First-principles data

With GGA-PBEsol, we obtain for Cd2Zn3S3Te2 in R3m a cell parameter a of 4.098 angstrom, a cell parameter along the c axis of 51.09 angstrom, a density of 5.179 g/cm3, a mean distance to the closest neighbouring atom of 2.436 angstrom, a distance from cadmium to the closest atom in its first coordination shell of 2.495 angstrom and a longest center-to-vertex distance in the Cd coordination polyhedron of 2.792 angstrom.
With rSCAN, we obtain for δ-WN in P-6m2 a volume per atom of 10.2 Å³ per atom. Experimentally, it has a volume of 10.23 Å³/atom (diffraction).
Calculations on a free-standing 2D crystal of copper monotelluride (+1% biaxial strain in its plane) with GGA-PBEsol yield a mean distance to the closest neighbouring atom of 2.582 angstrom, an out-of-plane distance between the outermost atoms of 3.776 angstrom, a distance from copper to the closest atom in its first coordination shell of 2.582 angstrom and a longest center-to-vertex distance in the Cu coordination polyhedron of 2.680 angstrom.
With HSE06@PBE, we obtain for W2SSe2Te in Cm (+3.6% shear strain between [001] and [010]) a computed min. direct gap of 1.641 eV.
With vdW-DF, we obtain for In2PSb in R3m a computed VBM–CBM gap of 0.00 eV.
Calculations on TiSiC2 in R3m with PW91 yield a harmonic mean of the directional hole effective masses of 1.408 m₀.
Calculations on CuPt-ordered In2PAs in R3m (+2% biaxial strain in the (0001) plane, other dimensions held) with GGA-PBEsol yield a mean distance to the closest neighbouring atom of 2.595 angstrom, a distance from indium to the closest atom in its first coordination shell of 2.565 angstrom and a longest center-to-vertex distance in the In coordination polyhedron of 2.650 angstrom.
Calculations on zinc tantalate in C2/m (at 20 GPa) with GW (G0W0@PBEsol) yield a computed min. direct gap of 5.198 eV. Measurements on ZnTa2O6 (Pbcn) at ambient pressure find a band gap of 4.36 eV.
With GGA-PBE, we obtain for Ba3ZrTi2O9 in Cmmm (remark: doubtful) a harmonic mean of the directional hole effective masses of 1.315 m₀.
With GGA-PBE, we obtain for Pd4Co2Si3 in Amm2 a magnetization M of 0.09 μB/atom.
Calculations on zinc-blende ZnS in F-43m (+3.6% shear strain between [001] and [110]) with r²SCAN yield a static εr of 8.6. Experimentally, unstrained ZnS (sphalerite, F-43m) has a static permittivity of 8.3 (mineral).
With r²SCAN, we obtain for Mn2HfO4 in P4_122 a magnetization M of 0.00 μB/atom.
With PET-OMat-S+D3(BJ) (machine-learned potential), we obtain for P-gold(I) bromide (+2% uniaxial strain along [100]) a volume per atom of 27.3 Å³ per atom. As measured, unstrained AuBr (P42/ncm) has a volume of 28.02 Å³/atom (diffraction).
Calculations on Cd3ZnTe2Se2 in Amm2 with GGA-PBEsol yield a volume per atom of 29.6 Å³ per atom.
Calculations on a free-standing 2D crystal of W2S3Se (+1.5% uniaxial strain along a shortest lattice vector) with r²SCAN (remark: doubtful) yield a CBM depth below vacuum of 3.54 eV.
Calculations on titanium orthosilicate in P2/c (at 4 GPa) with SevenNet-l3i5 (machine-learned potential) yield a volume per atom of 9.9 Å³ per atom.
With rev-vdW-DF2, we obtain for graphite (carbon) in P6_3/mmc (-2.4% biaxial strain in the (0001) plane) a volume per atom of 8.3 Å³ per atom. In the lab, unstrained C (P63/mmc) shows a volume of 8.82 Å³/atom (diffraction).
Calculations on CoNiAl2 in P4/mmm with GGA-PBE yield a density of electronic states g(E) within roughly 0.2 eV on either side of the Fermi level of 0.551 states/eV per atom and a mean Fermi speed of 3.879 10⁵ m/s.
With MACE-MPA-0 (machine-learned potential), we obtain for PbZn4Se5 in I4/mmm (at 2 GPa) a volume per atom of 21.1 Å³ per atom.
Calculations on AgY3S3TeSe in P-6 with GGA-PBEsol yield a density of 3.457 g/cm3, a mean distance to the closest neighbouring atom of 2.548 angstrom, a cell parameter a of 9.333 angstrom, a cell parameter along the c axis of 4.313 angstrom and an Ag-site bond length averaged over the 3 nearest neighbours of 2.394 angstrom.
With LDA, we obtain for GeSi3O8 in P-4 (+2.4% biaxial strain in the (001) plane) a computed min. direct gap of 4.983 eV.
With LDA, we obtain for SnSiO4 in P2_1/c a computed min. direct gap of 1.862 eV.
With GGA-PBE, we obtain for AuInSSe in R3m (at 2 GPa) a volume per atom of 20.9 Å³ per atom.
With rVV10, we obtain for AuGa3 in P63/mmc a computed VBM–CBM gap of 0.00 eV.